Computed values

Compound, Symmetry, Functional, Volume [Å³ per atom], experiment
zinc-blende ZnSe, "F-43m, no. 216", HSE, 23.2, volume = 22.55 Å³/atom (diffraction)
VCl3, R-3, r²SCAN0, 24.7, volume = 22.62 Å³/atom (diffraction)
orthorhombic calcium zirconate, "Pnma, no. 62", GGA-PBEsol, 12.7, volume = 12.87 Å³/atom (diffraction)
chalcopyrite silver aluminum telluride, -, r²SCAN+D3, 30.2, volume = 29.31 Å³/atom (diffraction)
K3SmAs2S8, C2/c, B3LYP, 30.9, "volume = 27.49 Å³/atom (220 K, diffraction)"
trigonal sodium sulfite, "P-3, no. 147", AM05, 13.6, volume = 13.10 Å³/atom (diffraction)
tetragonal lead titanate, -, rev-vdW-DF2, 13.0, "volume = 12.68 Å³/atom (298 K, diffraction)"
hexagonal Re2C, "P63/mmc, no. 194", r²SCANh, 11.4, -